{"compound": "GaSe", "space_group": "P63/mmc, no. 194", "method": "DFT (PBE)", "cell volume per atom [Å^3/atom]": 21.6, "expt.": "GaSe (P-6m2): volume = 24.14 Å³/atom (diffraction)"}
{"compound": "beta-MnO2", "space_group": "P42/mnm, no. 136", "system": "(0 0 1) face, film 5.7 angstroms in thickness", "method": "DFT (PBEsol)", "remark": "not the ground state", "nearest-neighbor distance averaged over all atoms [Å]": 1.773, "vertical distance between the film's topmost and bottommost nuclei [Å]": 4.436, "shortest interatomic contact [Å]": 1.742}
{"compound": "ordered Mg0.4Zn0.6Te", "space_group": "Imm2, no. 44", "system": "(1 0 0) face, film 6.6 angstroms in thickness", "method": "DFT (PBEsol)", "electron affinity (EA) [eV]": 3.66}
{"compound": "GeSi3", "space_group": "P3m1", "system": "Mg substituting for Si (next to 1 Ge and 3 Si), 1 in 27", "method": "LAK", "theoretical widest band gap in the vicinity of the Fermi level [eV]": 0.780, "theoretical ε(lowest unoccupied) − ε(highest occupied) [eV]": 0.000}
{"compound": "tetragonal WO3", "space_group": "P4/ncc", "system": "(100) surface, 10.5 Å film", "method": "DFT (PBE)", "remark": "doubtful: it includes the strain energy of another functional's geometry", "surface energy [J/m^2]": 0.76}
{"compound": "zincblende OZn", "system": "(1 1 0) face, film 6.4 angstroms in thickness", "method": "HSE06@PBE", "theoretical band gap [eV]": 3.00, "expt.": "bulk OZn (zinc blende, F-43m): band gap = 3.27 eV"}
{"compound": "CdCl4Sn", "space_group": "C2/m, no. 12", "method": "rev-vdW-DF2", "mean interlayer spacing ⟨d⟩ [Å]": 5.694}
{"compound": "AlIn2O6Sc", "space_group": "Cm, no. 8", "method": "DFT-LDA", "remark": "doubtful", "harmonic mean of the directional hole effective masses [m_0]": 3.178}
{"compound": "CoPtSi4", "space_group": "R-3m, no. 166", "system": "Fe substitutional on Co, site fraction 1/4", "method": "optB88-vdW", "remark": "doubtful: it includes the strain energy of another functional's geometry", "substitutional energy [eV]": 0.24}
{"compound": "MnS", "space_group": "R-3m", "method": "DFT (PBEsol)", "largest local magnetic moment (spin contribution) [Bohr magnetons]": 3.968, "expt.": "MnS (α, Fm-3m): ordered moment = 5 μB (for Mn, 4.2 K)"}
{"compound": "AgFSSr", "space_group": "P4/nmm, no. 129", "system": "(1 0 0) face, film 8.1 angstroms in thickness", "method": "HSE06@PBE", "theoretical min. direct gap [eV]": 1.922}
{"compound": "BiS2Sb3Se2Te2", "space_group": "Cm, no. 8", "method": "PET-OMAD-S+D3(BJ) (machine-learned potential)", "arithmetic mean of the Voigt and Reuss shear moduli [GPa]": 20.36, "modulus of elasticity (Hill average) [GPa]": 52.55, "highest zone-center phonon frequency of the computed cell [cm-1]": 227.2, "mixing energy relative to BiSb3Se2Te4 and BiSb3Se2S4 in the Cm structure [meV atom⁻¹]": 36.75, "polycrystalline Poisson's ratio ν (Hill average)": 0.290}
{"compound": "Cd2S2SeZn", "space_group": "Cm, no. 8", "system": "(0 1 0) face, film 6.0 angstroms in thickness", "method": "DFT-LDA", "electron affinity (EA) [eV]": 4.22}
{"compound": "NaCl-type SbY", "system": "(1 1 0) face, film 8.7 angstroms in thickness", "method": "DFT (PBEsol)", "nearest-neighbor distance averaged over all atoms [Å]": 3.000, "vertical distance between the film's topmost and bottommost nuclei [Å]": 6.838, "shortest interatomic contact [Å]": 2.943}
{"compound": "NTiZr", "space_group": "Cmmm, no. 65", "system": "(0 1 0) face, film 15.4 angstroms in thickness", "method": "DFT-LDA", "work function [eV]": 3.58}
{"compound": "Pb3S2Se2Sn", "system": "isolated sheet", "method": "rSCAN", "remark": "doubtful", "ionization potential [eV]": 4.64}